Benchmark for orthorhombic KClO4

Static dielectric constant. Calculations give 5.55 with r²SCAN+D4, 5.34 with r²SCAN+rVV10, 6.91 with HSE06 hybrid DFT, 8.02 with DFT (PBE), 6.64 with HSEsol, 7.4 with DFT (PBEsol), 7.26 with B3LYP, 6.18 with PBE+D3, 5.57 with HSE06+D3, 6.93 with PBE0, 5.82 with r2SCAN meta-GGA, 5.99 with DFT-LDA, 5.69 with r²SCAN0 and 5.94 with revPBE+D3. Experiment gives 5.9 (orthorhombic).

Formation energy. Calculations give -0.5 eV/atom with revPBE, -0.737 eV/atom with r2SCAN meta-GGA, -0.501 eV/atom with BLYP, -0.803 eV/atom with r²SCAN+rVV10, -0.5 eV/atom with RPBE, -0.667 eV/atom with revPBE+D3, -0.555 eV/atom with B3LYP, -1.013 eV/atom with DFT-LDA, -0.763 eV/atom with DFT (PBEsol), -0.731 eV/atom with HSEsol, -0.723 eV/atom with r²SCANh, -0.632 eV/atom with HSE06 hybrid DFT, -0.635 eV/atom with DFT (PBE) and -0.635 eV/atom with PBE0. Measurements give -432.75 kJ/mol, or -0.74753 eV/atom (formation enthalpy, 298 K), -433.5 kJ/mol, or -0.7488 eV/atom (formation enthalpy, orthorhombic, 298 K), -433 kJ/mol, or -0.748 eV/atom (formation enthalpy, 298 K) and -433.46 kJ/mol, or -0.74875 eV/atom (formation enthalpy, 298 K).

Band gap. Calculations give 8.00 eV with HSE06 hybrid DFT, 6.80 eV with r²SCAN+rVV10, 10.28 eV with G0W0@r²SCAN, 5.37 eV with RPBE, 5.54 eV with DFT (PBE), 5.69 eV with PBE+D3(BJ), 11.09 eV with an optimally tuned hybrid, 6.76 eV with r2SCAN meta-GGA, 8.69 eV with PBE0, 5.26 eV with BLYP, 6.82 eV with r²SCAN+D4, 8.40 eV with PBE0@PBE, 5.75 eV with DFT (PBEsol) and 6.09 eV with DFT-LDA. Experiment gives 6.0 eV (approximate value).

Volume. Calculations give 15.92 Å³/atom with revPBE+D3, 13.51 Å³/atom with DFT-LDA, 18.48 Å³/atom with revPBE, 15.11 Å³/atom with DFT (PBEsol), 14.87 Å³/atom with r²SCANh, 15.83 Å³/atom with PBE0, 16.24 Å³/atom with B3LYP, 15.84 Å³/atom with HSE06 hybrid DFT, 14.82 Å³/atom with r²SCAN0, 14.52 Å³/atom with r²SCAN+D3, 15.36 Å³/atom with PBE+D3, 16.25 Å³/atom with DFT (PBE), 14.94 Å³/atom with r2SCAN meta-GGA and 14.74 Å³/atom with HSE06+D3. In the lab it is 14.80 Å³/atom (120 K, diffraction).

Density. Calculations give 2.42 g/cm³ with HSE06 hybrid DFT, 2.68 g/cm³ with r²SCAN+rVV10, 2.36 g/cm³ with DFT (PBE), 2.538 g/cm³ with DFT (PBEsol) and 2.57 g/cm³ with r2SCAN meta-GGA. In the lab it is 2.52 g/cm³ (orthorhombic), 2.524 g/cm³ (284 K), 2.5 g/cm³ and 2.5298 g/cm³ (orthorhombic, 298 K).

Bulk modulus. Calculations give 21.6 GPa with r2SCAN meta-GGA and 26 GPa with r²SCAN+rVV10. Experiment gives 19.3 GPa and 20.7 GPa (orthorhombic, powder, high-pressure EDXRD).